Simulation summary

With GGA-PBEsol, we obtain for PtAu in P4/mmm a volume of 15.9 Å³ per atom.
Calculations on ordered CdTe0.25Se0.75 in #215 with PET-OMat-S+D3(BJ) (machine-learned potential) yield a volume of 30.1 Å³ per atom.
Calculations on Sr2ZrSnO6 in #87 with rigid-ion Morse (force field) yield a volume of 13.8 Å³ per atom.
Experiment gives CsCd4As3 (P4/mmm) a volume of 27.29 Å³/atom (200 K, diffraction). Calculations on CsCd4As3 in R-3m with r²SCAN yield a volume of 28.3 Å³ per atom.
With LDA, we obtain for CdSnP2 chalcopyrite a volume of 24.4 Å³ per atom.
Calculations on BaCaW2O8 in I-4 with PET-OMat-S (machine-learned potential) yield a volume of 15.7 Å³ per atom.
With PET-OMat-S (machine-learned potential), we obtain for RuCoSi2 in P21 a volume of 12.1 Å³ per atom.
In experiments on BP (F-43m), the volume is 11.68 Å³/atom (diffraction). With GGA-PBE, we obtain for wurtzite BP in #186 a volume of 11.8 Å³ per atom.
With MACE-MPA-0 (machine-learned potential), we obtain for Sn2Si2Ge3C in #42 a volume of 21.4 Å³ per atom.
Calculations on Al2In2AsSb3 in #35 with PET-OMAD-S+D3(BJ) (machine-learned potential) yield a volume of 29.1 Å³ per atom.
Calculations on Bi2Sb2STe5 in #12 with PBE+D3(BJ) yield a volume of 31.1 Å³ per atom.
With AM05, we obtain for Hf2TiZrO8 in #38 a volume of 10.7 Å³ per atom.